First-principles data

With r²SCAN, we obtain for Li2HfO3 (C2/c) a theoretical direct gap Eg^dir of 5.03 eV.

With HSE, we obtain for BeGa2Te4 (I-4) a theoretical direct gap Eg^dir of 1.89 eV.

Calculations on TlCl3 (R-3c) with HSE yield a theoretical direct gap Eg^dir of 1.98 eV.

Calculations on Ag3NbSe4 (P-43m) with HSE yield a theoretical direct gap Eg^dir of 2.57 eV.

Calculations on BaCN2 (Pnnm) with r²SCAN yield a theoretical direct gap Eg^dir of 4.45 eV.

With r²SCAN, we obtain for CaFe2O4-type BaGd2O4 a theoretical direct gap Eg^dir of 3.66 eV.

Calculations on BaIn3I5 (Cmcm) with HSE yield a theoretical direct gap Eg^dir of 2.36 eV.

Calculations on Zn4SiTe6 (P-421m) with HSE yield a theoretical direct gap Eg^dir of 1.98 eV.

Calculations on NaCuO2 (Cmcm) with HSE yield a theoretical direct gap Eg^dir of 2.86 eV.

With HSE, we obtain for Tl2TeI6 (P21/c) a theoretical direct gap Eg^dir of 2.16 eV. When it is measured, the optical gap is 1.47 eV (optical).

With HSE, we obtain for CsKS2 (P63/mmc) a theoretical direct gap Eg^dir of 2.48 eV.

Calculations on AlGeSe (R-3m) with HSE yield a theoretical direct gap Eg^dir of 1.41 eV.

Calculations on K2PtCl4 (P4/mmm) with HSE yield a theoretical direct gap Eg^dir of 3.38 eV.

Calculations on ZnIn2S4 (P21/m) with HSE yield a theoretical direct gap Eg^dir of 2.48 eV. As measured, ZnIn2S4 (hexagonal, P63mc) has a band gap of 2.4 eV (powder, UV-vis diffuse reflectance).

Calculations on LaBiGeO6 (P312) with HSE yield a theoretical direct gap Eg^dir of 3.75 eV.

Calculations on Sr3O(CO4) (I4/mcm) with HSE yield a theoretical direct gap Eg^dir of 6.60 eV.

Calculations on Cd2Sb2O7 (Fd-3m) with HSE yield a theoretical direct gap Eg^dir of 2.44 eV.

Calculations on BaHF (P42/mmc) with HSE yield a theoretical direct gap Eg^dir of 4.09 eV.

With HSE, we obtain for Mg2SiS4 (Fd-3m) a theoretical direct gap Eg^dir of 2.24 eV.

Calculations on Si(BO3)Cl (Cc) with HSE yield a theoretical direct gap Eg^dir of 7.96 eV.

Calculations on LaTmSiO5 (C2/c) with r²SCAN (remark: 4f levels left out) yield a theoretical direct gap Eg^dir of 5.34 eV.

With HSE, we obtain for akimotoite (MgSiO3) a theoretical direct gap Eg^dir of 8.25 eV. In experiments on MgSiO3 (enstatite, Pbca), the band gap is 8.8 eV (300 K, normal-incidence specular reflectance).

Calculations on Ba2ZnTeO6 (Fm-3m) with HSE yield a theoretical direct gap Eg^dir of 2.62 eV.

With HSE, we obtain for RbPaO3 (Pm-3m) a theoretical direct gap Eg^dir of 5.26 eV.